At the DFT-LDA level, C20H8F2Mn2O8S2 [#2] shows a heat of formation of -0.45 eV per atom. According to BEEF-vdW, Fe3Rh5 [P4/mmm] (remark: doubtful: it includes the strain energy of another functional's geometry) has a heat of formation of 0.03 eV per atom. At the HSE level, C3SiTa3V [#160] (remark: doubtful: it includes the strain energy of another functional's geometry) shows a heat of formation of -0.54 eV per atom. At the OFR2 level, Ba6O14W3 [#143] (remark: doubtful: it includes the strain energy of another functional's geometry) shows a heat of formation of -2.59 eV per atom. At the HSE level, CaGeIn2O6 [#148] shows a heat of formation of -1.95 eV per atom. According to HSE, Mo8V [#139] (remark: doubtful: it includes the strain energy of another functional's geometry) has a heat of formation of -0.05 eV per atom. According to WC, MgLuCu2 [P4/mmm] has a heat of formation of -0.16 eV per atom. According to TPSS, Hf2Co [I4/mcm] (remark: doubtful: it includes the strain energy of another functional's geometry) has a heat of formation of -0.30 eV per atom. According to DFT-LDA, Fe3IrSi4 [#146] (remark: doubtful: it includes the strain energy of another functional's geometry) has a heat of formation of -0.67 eV per atom. At the DFT-LDA level, GaSbSe3 [#9] (remark: doubtful: it includes the strain energy of another functional's geometry) shows a heat of formation of -0.34 eV per atom. According to r²SCAN, Hf2Mn [#139] has a heat of formation of 0.07 eV per atom. At the DFT-LDA level, K2Sb2TeSe3 [P1] (remark: doubtful: it includes the strain energy of another functional's geometry) shows a heat of formation of -0.62 eV per atom. At the HSE level, AuLaTe2 [#7] shows a heat of formation of -1.11 eV per atom. According to HSE, Al4As4GaInP2 [#12] (remark: doubtful: it includes the strain energy of another functional's geometry) has a heat of formation of -0.20 eV per atom. At the GGA-PBEsol level, Al6MoRu2 [#69] shows a heat of formation of -0.44 eV per atom. According to PET-OMAD-S (machine-learned potential), AlV3 [#194] has a heat of formation of -0.07 eV per atom. At the PET-OMat-S (machine-learned potential) level, AgGaSe4Zn2 [#121] shows a heat of formation of -0.57 eV per atom. According to HSE, Ag2Ca [#191] has a heat of formation of -0.23 eV per atom. Measurements on Ag2Ca (KHg2 type, Imma) find a formation enthalpy of -72.31 kJ/mol (solution calorimetry). According to PET-OMat-S (machine-learned potential), As2C2NbTa5 [#38] has a heat of formation of -0.53 eV per atom. At the PET-OMat-S (machine-learned potential) level, AgCo4Cu [#38] shows a heat of formation of 0.25 eV per atom. At the MS0 level, CoSi2V5 [#115] shows a heat of formation of -0.42 eV per atom. According to GGA-PBEsol, NiRh5 [#164] has a heat of formation of 0.03 eV per atom. At the HSE level, As5B2Ga3 [#44] shows a heat of formation of -0.19 eV per atom. At the TM level, Cr3In4Mn4Mo4W [#215] (remark: doubtful: it includes the strain energy of another functional's geometry) shows a heat of formation of 0.30 eV per atom.